Calculated properties

[AM05] zinc-blende Sn₀.₅Ge₀.₅: V/N = 28.6 Å3/atom
[LDA] dimanganese phosphide (Mn₂P) (#189), FM: spin polarisation of the electronic states near the Fermi level = 26.41 %, largest on-site spin moment = 2.350 μ_B [measured: Mn2P (hexagonal, P-62m): ordered moment 0.02 μB (for Mn, 4.2 K, Mn I site)]
[GLLB-SC] Hf₂SiN₄ (#9): calculated Eg = 4.12 eV
[PBEsol] TiVSi2 (Pmmm): calculated Eg = 0.00 eV
[PBEsol] EuSiN₂ (#156): unit cell dimension a = 3.187 Å, c-axis lattice parameter = 6.121 Å, density ρ = 6.417 g/cc, ⟨dNN⟩ = 1.877 Å
[LAK] CoZn₅O₆ (#156): largest on-site spin moment = 2.642 μ_B
[r2SCAN] Cs3RbPt2Cl12 (P-4m2) (remark: doubtful): electron effective mass m* = 0.88 mₑ
[GFN1-xTB (tight binding)] SiGe (Ama2), +1.5% shear strain between [001] and [010]: strain energy per atom = 0.788 meV/atom, shearing stress (τ) = 0.725 GPa
[PBE] ZrSnSe2S2, sheet (remark: doubtful): electron work function = 6.00 eV
[optB86b-vdW] RbWO₃ (#221): V/N = 12.6 Å3/atom
[HSE06] NaMnAs (P4/nmm): calculated Eg (direct) = 1.878 eV, largest on-site spin moment = 4.102 μ_B [measured: ordered moment 4.01 μB (PbFCl type, for Mn, extrapolated to 0 K)]
[LDA] orthorhombic copper(II) telluride: formation energy from the elements = 0.05 eV per atom [measured: formation enthalpy -23.6 kJ/mol, or -0.1223 eV/atom (powder, 298 K, emf)]
[PBE] Ta₂VN₃ (#189): V/N = 10.8 Å3/atom
[PET-OMAD-S (machine-learned potential)] ordered Na₀.₇₅Li₀.₂₅Br (#215): formation energy from the elements = -1.58 eV per atom
[optB88-vdW] CsCl-type RuSi (Pm-3m), +2% biaxial strain in the (001) plane, other dimensions held: density of states N(E) averaged over approximately EF ± 0.2 eV = 0.161 states/eV per atom, Fermi-surface average of vF = 8.248 10⁵ m/s, strain energy per atom = 18.03 meV/atom, mean in-plane stress σ∥ (positive = tensile) = 10.64 GPa
[PET-OMat-S (machine-learned potential)] Pt₃NiGeSi₃ (#6), at p = 12 GPa: V/N = 14.0 Å3/atom
[HSE06] zinc-blende ZnS (#216), biaxially strained by -3.6% in the (001) plane, cell otherwise fixed: calculated Eg (direct) = 3.776 eV [measured: unstrained ZnS (zincblende, F-43m): band gap 3.7 eV (300 K)]
[LDA] AuSbPBr (#156), at p = 0.5 GPa: density of states N(E) averaged over approximately EF ± 0.2 eV = 0.381 states/eV per atom
[PBE+U] GdCuW₂O₈ (#2): largest on-site spin moment = 6.840 μ_B
[PBE] TiSiO4 (F-43m): V/N = 21.1 Å3/atom
[HSE06@PBE] Hf2ZrS6 (P-3m1), -2.25% biaxial strain in the (0001) plane, other dimensions held: calculated Eg = 1.46 eV
[HSE06@PBE] W₂Mo₂Se₇Te (#156): calculated Eg = 1.04 eV
[PBEsol] CrHfCN (#6), at the lattice parameters of CrTiCN: magnetic moment per atom = 0.00 μB per atom
[vdW-DF-cx] C40 CrSi2 (P6222), +3% uniaxial strain along [0001]: strain energy per atom = 11.64 meV/atom, axial stress under uniaxial loading (tensile positive) = 10.35 GPa
[SevenNet-l3i5 (machine-learned potential)] Hf2Ti2CN3 (R-3m): V/N = 10.9 Å3/atom
[optB88-vdW] W₂Mo₂Se₃Te₅ (#156), ε_biax = +1.6% in the (0001) plane: calculated Eg = 0.00 eV
[r2SCAN] PdPt₃SiGe₃ (#6): density of states N(E) averaged over approximately EF ± 0.2 eV = 0.228 states/eV per atom
[r2SCAN] SrVO₃ (#221), at the lattice parameters of SrMoO₃: density of states N(E) averaged over approximately EF ± 0.2 eV = 0.340 states/eV per atom, spin polarisation of the electronic states near the Fermi level = 99.99 %, largest on-site spin moment = 1.074 μ_B
[PBEsol] TiSnO₄ (#30) (remark: doubtful): mh* (harmonic average over directions) = 1.842 mₑ
[PBE] CdZnTe2 (P3m1): V/N = 32.8 Å3/atom
[revPBE+D3(BJ)] ZnPb3O4 (P4mm): electron effective mass m* = 0.38 mₑ
[HSE06@PBE] Sr₂GaSbO₆ (#127): calculated Eg = 2.38 eV [measured: Sr2GaSbO6 (I4/m): band gap 3.52 eV (powder, 295 K, diffuse reflectance)]